First-principles data

Q: What does DFT-PBEsol give for Lu2TaNbO8 [C2]?
A: The volume is 11.7 Å³/atom.

Q: What does DFT-r2SCAN give for Ni3CdCs4F12 [R-3m, #166] (ε_biax = +3.6% in the (0001) plane)?
A: The volume is 17.4 Å³/atom.
Measurements on unstrained Ni3CdCs4F12 (R-3m) find a volume of 16.70 Å³/atom (diffraction).

Q: What does r²SCAN+rVV10 give for Mn2YbSb2 [P-3m1, #164]?
A: The volume is 25.6 Å³/atom.
When it is measured, the volume is 26.35 Å³/atom (diffraction).

Task: estimate the PET-MAD-S 1.6 (machine-learned potential) result for InCdAgSb2 [Cmc21, #36] (ε_biax = +1% in the (001) plane) (remark: doubtful: it relaxed to a cell whose proportions differ from the given one's by over 8%).
Answer: volume 27.1 Å³/atom